First-principles data

Calculations on MgCdZnO3 (P3m1) with PBEsol yield a unit cell dimension a of 3.099 angstrom, a lattice constant c of 7.704 angstrom, a theoretical density of 6.481 g/cm³ and a mean NN distance of 2.166 angstrom.
With optB88-vdW, we obtain for the copper gallium telluride CuGaTe2 (R3m, no. 160) a mean atomic volume of 25.0 Å^3/atom.
Calculations on Pt3Al7 (Im-3m) (-1% biaxial strain in the (110) plane) with LDA (remark: doubtful) yield a density of states N(E) averaged over approximately EF ± 0.4 eV of 0.256 states/eV per atom and an elastic strain energy of 1.721 meV atom⁻¹.
Calculations on MgGeN2 (R3m) (+0.75% biaxial strain in the (0001) plane) with PET-OMat-S (machine-learned potential) yield a mean atomic volume of 12.5 Å^3/atom.
With PBEsol, we obtain for Fe2Pt3Pd3 (P4mm) a density of states N(E) averaged over approximately EF ± 0.2 eV of 0.913 states/eV per atom, a spin polarization ratio near the Fermi energy of -35.12 % and a maximum local spin moment of 3.372 μB.
Calculations on ZrSiO4 (I41/amd) (-4.5% uniaxial strain along [110], other dimensions held) with r2SCAN yield an elastic strain energy of 21.78 meV atom⁻¹ and an applied uniaxial stress (σ > 0 for tension) of -14.73 GPa.
Calculations on the lithium indium chloride Li2InCl5 (I4/m, no. 87) with LDA yield a CBM effective mass of 0.87 m_e.
Calculations on SnSiC2 (P63mc, no. 186) (uniaxially strained by -0.5% along [0001]) with LDA (remark: doubtful: it includes the strain energy of another functional's geometry) yield an elastic strain energy of -1.866 meV atom⁻¹.
Calculations on the lutetium indium gallium oxide LuInGa2O6 (R3, no. 146) with LDA (VWN) yield a computed minimum vertical band gap of 2.565 eV.
With r2SCAN, we obtain for delafossite CuRhO2 (R-3m) a CBM effective mass of 0.56 m_e.
Calculations on tetragonal BaTiO3 (P4mm, no. 99) (uniaxially strained by -1.5% along [001]) with SevenNet-0 (machine-learned potential) yield a mean atomic volume of 13.5 Å^3/atom. As measured, unstrained BaTiO3 (P4mm) has a volume of 12.85 Å³/atom (diffraction).
Calculations on a sheet of WMoTe4 (-1.2% biaxial strain in its plane) with PBE yield an E_vac − E_CBM of 3.60 eV.
Calculations on zinc-blende ZnTe with r2SCAN yield a ν_VRH of 0.278, an aggregate compressional wave velocity VP of 3.861 km s⁻¹, a shear sound speed (polycrystalline) of 2.140 km s⁻¹ and a Debye temperature ΘD from the average sound velocity of 232.8 K. When it is measured, the Poisson's ratio is 0.3 (isotropic average of measured elastic constants), the longitudinal speed of sound is 3.8 km/s (298 K) and the Debye temperature is 226 K (sphalerite, 0 K).
Calculations on MgZnBi4O12 (Pm) (-1.6% biaxial strain in the (001) plane) with HSE03 yield a computed energy band gap of 0.74 eV.
Calculations on SiSn (Imm2, no. 44) with B3LYP yield a computed minimum vertical band gap of 0.723 eV.
With PBEsol, we obtain for the copper scandium chloride CuScCl4 (Cmmm, no. 65) (pressurized to 6 GPa) a unit cell dimension a of 7.902 angstrom, a b of 8.210 angstrom, a lattice constant c of 3.561 angstrom, a theoretical density of 3.598 g/cm³, a mean NN distance of 2.387 angstrom and an average distance from the Sc site to its 6 nearest neighbors of 2.434 angstrom.
Calculations on Pt3N (P6322) with r2SCAN yield a mean atomic volume of 13.8 Å^3/atom.
With MACE-MPA-0 (machine-learned potential), we obtain for the cobalt palladium silicide CoPd2Si6 (Immm, no. 71) a lowest zone-centre optic mode frequency (negative when imaginary) of 72.46 cm^-1.
Calculations on Hf4ZrCN4 (R3m, no. 160) with PET-OMat-S (machine-learned potential) yield a single-crystal elastic constant C44 of 164.6 GPa, a ν_VRH of 0.249, an aggregate compressional wave velocity VP of 5.976 km s⁻¹, a shear sound speed (polycrystalline) of 3.456 km s⁻¹ and a Debye temperature ΘD from the average sound velocity of 499.6 K.
Calculations on rock-salt BaTe (Fm-3m) with HSE06@PBE yield a computed minimum vertical band gap of 2.692 eV.
With GFN1-xTB (tight binding), we obtain for AuCu5Cl6 (R3) (remark: without LO-TO splitting) a highest optical phonon frequency at Γ of 255 cm^-1.
Calculations on the indium aluminum phosphide InAlP2 (R3m, no. 160) ((0001) plane strained biaxially by +1%) with HSE03 yield a computed minimum vertical band gap of 1.805 eV. Experimentally, In0.5Al0.5P (zincblende random alloy, F-43m) has a smallest direct gap of 2.6 eV (film, low-temperature optical absorption).
With PBEsol, we obtain for HfTiO4 (P21) (+1.6% biaxial strain in the (001) plane, other dimensions held) a computed minimum vertical band gap of 2.594 eV.
With PBE, we obtain for the gallium aluminum arsenide Ga5AlAs6 (Cm, no. 8) ((001) plane strained biaxially by +0.5%) an elastic strain energy of 0.440 meV atom⁻¹ and a half-trace of the in-plane stress tensor (compression negative) of 0.605 GPa.